Computed values

formula, symmetry, case, method, result, experiment
Fe5Li2S8, P1, -, r2SCAN, magnetic moment 0.27 μ_B/atom, -
CuCr2TeSe2Cl, P41, -, r2SCAN, magnetic moment 0.86 μ_B/atom, -
rhombohedral CsGeBr3, -, -, r2SCAN+rVV10, mass density 4.24 g/cm^3; cohesive energy Ec 3.10 eV atom⁻¹, -
YRh2SnSi, P4/nmm, -, r2SCAN, formation energy -0.96 eV atom⁻¹, -
InPt2Zr2, P42/mnm, -, r2SCAN, mass density 11.76 g/cm^3; cohesive energy Ec 6.09 eV atom⁻¹; density of states at the Fermi level 0.53 per eV per atom, -
HfCu2Cs2Se4, P42/mcm, -, PBE, mass density 5.54 g/cm^3; energy above the convex hull of competing phases -19 meV per atom; cohesive energy Ec 3.81 eV atom⁻¹, -
Cu2Be7Te8, P-4m2, -, r2SCAN, formation energy -0.34 eV atom⁻¹, -
KCu3O4, P4/mmm, -, HSE06, theoretical minimum vertical gap between the valence and conduction bands 2.85 eV, -
InKRb2F6, Cc, -, r2SCAN, cell volume per atom 20.8 Å3/atom, "InKRb2F6 (Fm-3m): volume = 18.78 Å³/atom (298 K, diffraction)"
CdUO4, Cmmm, -, PBE, cell volume per atom 14.7 Å3/atom, volume = 14.09 Å³/atom (diffraction)
SrSeF6, Fm-3m, -, r2SCAN, magnetic moment 0.00 μ_B/atom, -
Re2CuO8, P-1, -, r2SCAN+rVV10, formation energy -1.54 eV atom⁻¹, -
CoK2P2, Cmcm, "double counting: fixed, kelvin: 600", PBEsol+DMFT at 600 K with a fixed double counting, "proportion of states on the magnetic ions at the poorer edge of the DMFT band gap, defined as 0 if the gap is absent or set by a broad band 0.0 %", -
RuGaSrO5, C2/c, -, r2SCAN, magnetic moment 0.00 μ_B/atom, -
MnFeO4H2, Fdd2, -, PBE+U, energy of the lowest non-altermagnetic order relative to the lowest altermagnetic order 0.3 meV per magnetic atom; mean altermagnetic band splitting 0.065 eV; maximum altermagnetic splitting ΔE_max 0.26 eV, -
Hf4Sb2H, P4mm, NM calculation, r2SCAN, mass density 12.02 g/cm^3; cohesive energy Ec 5.15 eV atom⁻¹; density of states at the Fermi level 0.466 per eV per atom, -
HgAg2SI2, C2221, -, HSE06, theoretical minimum vertical gap between the valence and conduction bands 1.91 eV, -
ScMgCsSe3, Cmcm, -, r2SCAN+rVV10, magnetic moment 0.00 μ_B/atom, -
V2MgB6, P6/mmm, -, PBE, mass density 4.18 g/cm^3; cohesive energy Ec 6.07 eV atom⁻¹; density of states at the Fermi level 0.38 per eV per atom, -
K3NaFeCl6, P21/m, -, r2SCAN+U+rVV10, formation energy -1.83 eV atom⁻¹, -
BaSbO5H3, P-1, -, r2SCAN+rVV10, mass density 5.19 g/cm^3; cohesive energy Ec 4.41 eV atom⁻¹, -
phenakite-type Be2GeO4, -, -, an optimally tuned hybrid with spin-orbit coupling, theoretical energy band gap 7.88 eV, -
Nb3Ni2Li3O12, R3, -, r2SCAN, mass density 5.03 g/cm^3; energy above the convex hull of competing phases 94 meV per atom; cohesive energy Ec 5.65 eV atom⁻¹, -
Ca2AsCl, R-3m, -, HSE06, theoretical minimum vertical gap between the valence and conduction bands 2.13 eV, -